{"compound": "cubic Cu2Se", "space_group": "Pn-3m", "method": "r2SCAN meta-GGA", "GH [GPa]": 0.55, "E_Hill [GPa]": 1.65, "elastic constant C11 [GPa]": 59.43, "elastic constant C12 [GPa]": 58.01, "elastic constant C44 [GPa]": 0.47}
{"compound": "hexagonal Li2AuAgSn2", "space_group": "P-6m2", "system": "biaxially strained by -2% in the (0001) plane", "method": "DFT-LDA", "DOS within ~0.2 eV of EF [states/eV per atom]": 0.258, "strain energy per atom [meV per atom]": 11.00, "average in-plane normal stress (+ tensile, − compressive) [GPa]": -4.956}
{"compound": "zinc blende CdS", "method": "DFT (PBE)", "remark": "doubtful", "static dielectric constant": 10.3, "measured": "CdS (wurtzite, P63mc): static permittivity 8.7 (298 K, clamped)"}
{"compound": "VTi3Si4", "space_group": "Pmmm", "system": "+1% biaxial strain in the (001) plane", "method": "DFT (PBEsol)", "d_max from V to its first coordination shell [Å]": 2.796, "strain perpendicular to the (001) plane [%]": -0.942}
{"compound": "rhombohedral ordered Ga0.6Al0.4P", "space_group": "R3m", "method": "PET-OMAD-S (machine-learned potential)", "atomic volume [Å³/atom]": 20.3}
{"compound": "trigonal CoAg", "space_group": "P3m1", "system": "biaxially strained by -1% in the (0001) plane", "method": "EAM (force field)", "strain energy per atom [meV per atom]": 2.349, "average in-plane normal stress (+ tensile, − compressive) [GPa]": -2.688}
{"compound": "rhombohedral HgZnSSe", "space_group": "R3m", "method": "Stillinger-Weber (force field)", "atomic volume [Å³/atom]": 24.0}
{"compound": "trigonal Ga2AlN3", "space_group": "P3m1", "method": "DFT (PBEsol)", "static dielectric constant": 9.7}
{"compound": "hexagonal NaHgP", "space_group": "P6_3mc", "method": "DFT (PBE)", "bulk modulus B [GPa]": 36}
{"compound": "CoNi2Si6", "space_group": "P-3m1", "system": "+0.75% biaxial strain in the (0001) plane", "method": "GFN1-xTB (tight binding)", "atomic volume [Å³/atom]": 14.5}
{"compound": "cubic HfNi2", "space_group": "Fd-3m", "system": "at the lattice parameters of HfZn2", "method": "r2SCAN meta-GGA", "net magnetization [μB per atom]": 0.00}
{"compound": "rhombohedral BaSrTi2O6", "space_group": "R3m", "system": "biaxially strained by -1% in the (0001) plane", "method": "PBEsol+U", "theoretical lowest direct bandgap [eV]": 2.319, "measured": "BaSrTi2O6 (alloy, Pm-3m): smallest direct gap 3.96 eV (film, optical transmittance)"}
{"compound": "tetragonal Cs2CuF4", "space_group": "I4/mmm", "method": "DFT (PBE)", "calculated density [g/cm3]": 4.813, "average nearest-neighbor distance ⟨dNN⟩ [Å]": 2.328, "a [Å]": 4.387, "lattice parameter c [Å]": 14.53, "avg. NN distance at the Cu site (6 neighbors) [Å]": 2.113, "measured": "a = 4.403, c = 14.032 Å (K2NiF4 type, diffraction)"}
{"compound": "trigonal Zn6S3SeTe2", "space_group": "P3m1", "system": "biaxially strained by -0.8% in the (0001) plane", "method": "MACE-MPA-0+D3(BJ) (machine-learned potential)", "atomic volume [Å³/atom]": 22.6}
{"compound": "triclinic Li2W2O7", "space_group": "P-1", "system": "biaxially strained by +1% in the (001) plane", "method": "optB88-vdW", "remark": "doubtful", "mh* (harmonic average over directions) [m_0]": 4.425}
{"compound": "tetragonal Sr2TiN2Br2", "space_group": "I4/mmm", "system": "+1.6% uniaxial deformation along [001]", "method": "DFT (PBEsol)", "remark": "doubtful: the gap is so narrow that the bands may be crossed or inverted", "theoretical Eg [eV]": 0.14}
{"compound": "monoclinic Sr2ZnWO6", "method": "optB88-vdW", "remark": "doubtful", "mh* (harmonic average over directions) [m_0]": 0.837}
{"compound": "rhombohedral Hf4Zr3N7", "space_group": "R-3m", "method": "MACE-MPA-0 (machine-learned potential)", "ΔEf [eV atom⁻¹]": -1.79}
{"compound": "CuRh2O4", "space_group": "Fd-3m", "system": "+0.5% biaxial strain in the (001) plane", "method": "DFT (PBEsol)", "theoretical Eg [eV]": 0.00}
{"compound": "orthorhombic CoMn2O5", "space_group": "Amm2", "method": "r2SCAN meta-GGA", "theoretical E_CBM − E_VBM over the mesh k-points only (may exceed the true Eg, taken as 0 if below 0.1 eV) [eV]": 0.00}
{"compound": "baddeleyite-type HfO2", "system": "biaxially strained by +2.4% in the (001) plane", "method": "r2SCAN meta-GGA", "a [Å]": 5.215, "unit-cell edge length b [Å]": 5.283, "lattice parameter c [Å]": 5.177, "calculated density [g/cm3]": 9.967, "average nearest-neighbor distance ⟨dNN⟩ [Å]": 2.100, "minimum first-shell distance around Hf [Å]": 2.071, "measured": "HfO2 (P21/c): a = 5.117, b = 5.175, c = 5.291 Å (on the paper's own axes); unstrained HfO2 (monoclinic, baddeleyite type, P21/c): density 10.108 g/cm³ (298 K, X-ray density)"}
{"compound": "Mn", "space_group": "Im-3m", "method": "DFT (PBE)", "remark": "not the ground state", "calculated density [g/cm3]": 8.361, "average nearest-neighbor distance ⟨dNN⟩ [Å]": 2.420, "a [Å]": 2.795, "avg. NN distance at the Mn site (8 neighbors) [Å]": 2.420, "measured": "Mn (I-43m): density 7.3 g/cm³ (near STP)"}
{"compound": "monoclinic ordered Sn0.75Ge0.25O2", "space_group": "P2/m", "method": "HSE06 hybrid DFT", "theoretical Eg [eV]": 3.43}
{"compound": "orthorhombic MgZnSiO4", "space_group": "Imma", "method": "MACE-MPA-0 (machine-learned potential)", "minimum optical phonon frequency ω_min at the Γ point (imaginary modes negative) [cm-1]": 89.13}
{"compound": "theta-Al2O3", "system": "under an applied pressure of 5 GPa", "method": "DFT (PBEsol)", "electron effective mass m* [m_0]": 0.38}
{"compound": "rhombohedral TiTaC2", "space_group": "R-3m", "system": "applied [11-20]–[0001] shear of +1.8%", "method": "SevenNet-l3i5 (machine-learned potential)", "strain energy per atom [meV per atom]": 2.164, "shearing stress [GPa]": 3.589}
{"compound": "Fe2PdPt3Ni2", "space_group": "Cmmm", "method": "DFT (PBEsol)", "atomic volume [Å³/atom]": 13.1}
{"compound": "rhombohedral MgSnAs2", "space_group": "R3m", "method": "DFT-LDA", "atomic volume [Å³/atom]": 26.9}
{"compound": "monoclinic Bi5Sb3Se12", "space_group": "Pm", "system": "applied [100]–[010] shear of +3.6%", "method": "r²SCAN+D3(BJ)", "strain energy per atom [meV per atom]": 2.922, "shearing stress [GPa]": 0.922}
{"compound": "rhombohedral Sn5Ge6Si3", "space_group": "R3m", "system": "biaxially strained by -0.5% in the (0001) plane", "method": "GFN1-xTB (tight binding)", "strain energy per atom [meV per atom]": 0.406, "average in-plane normal stress (+ tensile, − compressive) [GPa]": -0.524}
{"compound": "rhombohedral TlFeO3", "space_group": "R-3c", "system": "biaxially strained by -2% in the (10-10) plane", "method": "revTPSS", "net magnetization [μB per atom]": 0.61}
{"compound": "trigonal ordered BiTe0.5Se0.5", "space_group": "P3m1", "system": "biaxially strained by +0.75% in the (0001) plane", "method": "revPBE+D3(BJ)", "remark": "doubtful: the gap is so narrow that the bands may be crossed or inverted", "theoretical lowest direct bandgap [eV]": 0.136}